DFT results

HSEsol run on scandium orthophosphate (ScPO4) (space group I-4), +1.6% biaxial strain in the (001) plane finished: theoretical energy gap = 6.73 eV; vs measured: unstrained ScPO4 (I41/amd): band gap 7.2 eV
DFT-LDA run on baddeleyite-type titania, at 16 GPa finished: theoretical minimum vertical band gap = 2.330 eV; vs measured: TiO2 (anatase, I41/amd) at ambient pressure: smallest direct gap 3.5 eV
MACE-MPA-0 (machine-learned potential) run on Cu3 Ga1 O3 (space group R32) finished: lowest zone-center optical phonon frequency (negative if imaginary) = -181.3 1/cm
PET-OMat-S (machine-learned potential) run on Cd2ZnS2Se (space group I-4m2), -0.5% biaxial strain in the (001) plane (remark: without LO-TO splitting) finished: highest optical phonon frequency at Γ = 283 1/cm
GGA-PBE run on Br1 Cl1 Li1 Na1 (space group R3m), +3% biaxial strain in the (0001) plane, other dimensions held (remark: without LO-TO splitting) finished: highest optical phonon frequency at Γ = 268 1/cm
GGA-PBEsol run on indium(III) arsenate (InAsO4) (space group P3_121), +2.4% biaxial strain in the (0001) plane, other dimensions held (remark: doubtful) finished: mh* (harmonic average over directions) = 5.806 m₀
DFT-LDA run on hcp osmium, +0.75% biaxial strain in the (0001) plane finished: theoretical energy gap = 0.00 eV; vs measured: unstrained Os (P63/mmc): band gap 0 eV (a metal, no gap)
PET-OMAD-S (machine-learned potential) run on ordered Zr0.2Ti0.8N (space group R-3m) finished: Hill-averaged shear modulus GH = 153.9 GPa, VRH Young's modulus = 385.9 GPa, C11 = 452.8 GPa, C12 = 144.6 GPa, C13 = 184.3 GPa, C33 = 416.3 GPa
PBE+D3 run on La1 Na1 O6 Sn2 (space group I-42m), +1% biaxial strain in the (110) plane finished: theoretical minimum vertical band gap = 1.682 eV
SevenNet-l3i5 (machine-learned potential) run on O6 Pb2 Ti1 V1 (space group P4/mmm) finished: bulk modulus B = 163 GPa
DFT-LDA run on Al1 As2 In2 Sb1 (space group I-4m2) finished: lowest zone-center optical phonon frequency (negative if imaginary) = 40.09 1/cm
GGA-PBEsol run on C1 Nb1 W1 (space group P3m1), +1% uniaxial strain along [11-20] finished: a = 3.082 Å, unit-cell edge length c = 4.741 Å, density ρ = 12.22 g/cm^3, avg. NN distance rNN = 2.129 Å, shortest Nb–X distance (X in the first shell) = 2.164 Å, longest Nb–neighbour distance in the first coordination sphere = 2.173 Å
r²SCAN run on ordered CuS0.5Se0.5 (space group P-6m2) finished: DOS near EF (about ±0.4 eV) = 0.313 states/eV per atom
r²SCAN run on As1 Ga1 Se2 Te1, atomically thin sheet (remark: doubtful) finished: ionization energy = 5.54 eV
GFN1-xTB (tight binding) run on S4 Se2 W3, atomically thin sheet, +2.4% biaxial strain in its plane finished: electron effective mass = 0.38 m₀
PBE+D3(BJ) run on W4SeTe7 (space group Pm), -3% biaxial strain in the (001) plane (remark: doubtful) finished: strain-induced change in total energy = 23.54 meV atom⁻¹
MACE-MPA-0 (machine-learned potential) run on Sr2HfSnO6 (space group C2/m), at 4 GPa finished: volume = 13.4 Å³ per atom
PET-OMat-S (machine-learned potential) run on ordered Hf0.5Ti0.5Si (space group P2_1/m), -1.2% biaxial strain in the (001) plane finished: volume = 15.9 Å³ per atom
GGA-PBE run on HgZnTe2 (space group P3m1), +1.5% biaxial strain in the (0001) plane, other dimensions held finished: strain-induced change in total energy = 3.694 meV atom⁻¹, direction-averaged in-plane stress σip (positive for tension) = 1.207 GPa
PET-OMAD-S (machine-learned potential) run on Ga1 In1 P1 Sb1 (space group Pmm2) finished: elastic-constant Debye temperature TD = 244.8 K
AM05 run on manganese(II) telluride (MnTe) (space group P6_3/mmc), +1% biaxial strain in the (0001) plane finished: mean Fermi velocity ⟨vF⟩ = 3.239 10⁵ m/s, largest local magnetic moment (spin contribution) = 3.747 Bohr magnetons, strain-induced change in total energy = 0.781 meV atom⁻¹, direction-averaged in-plane stress σip (positive for tension) = 0.688 GPa; vs measured: MnTe (P63/mmc): ordered moment 4.62 μB (for Mn, at 2 K, by neutron diffraction, on a single crystal)
GGA-PBEsol run on TiSSe, sheet finished: average in-plane Young's modulus Y2D = 75.14 N/m
GGA-PBEsol run on tin(II) selenide (SnSe), atomically thin sheet (remark: without LO-TO splitting) finished: highest optical phonon frequency at Γ = 197 1/cm
GGA-PBEsol run on tungsten trisulphide (WS3) (space group Pm-3m), +4.5% biaxial strain in the (001) plane finished: volume = 26.9 Å³ per atom
GGA-PBEsol run on Cu1 Lu1 O2 (space group R-3m), at 1.5 GPa finished: electron effective mass = 0.64 m₀
rSCAN run on niobium monophosphide (NbP) (space group I4_1md), +0.5% biaxial strain in the (001) plane finished: theoretical energy gap = 0.00 eV; vs measured: unstrained NbP (non-centrosymmetric tetragonal, I41md): band gap 0 eV (metallic, no gap)
PET-OMAD-S (machine-learned potential) run on SnSi7C8 (space group Pm) finished: bulk modulus B = 201 GPa
optB88-vdW run on Cu3 Ru1 (space group P-6m2), on the lattice of NiCu3 finished: theoretical energy gap = 0.00 eV
DFT-LDA run on yttrium monoaluminate (YAlO3) (space group Imma) finished: electron effective mass = 0.78 m₀
r²SCAN+rVV10 run on Pb2TiNbO6 (space group P4/mmm) (remark: doubtful: it includes the strain energy of another functional's geometry) finished: E_form = -2.44 eV atom⁻¹
r²SCAN run on lithium bismuthate (LiBiO3) (space group R-3), on the lattice of LiNbO3 finished: theoretical energy gap = 1.87 eV; vs measured: unstrained LiBiO3 (Pccn): optical gap 1.7 eV (diffuse reflectance)
GGA-PBEsol run on CsCl-type muriate of potash finished: volume = 25.9 Å³ per atom; vs measured: KCl (Fm-3m): volume 31.08 Å³/atom (298 K, diffraction)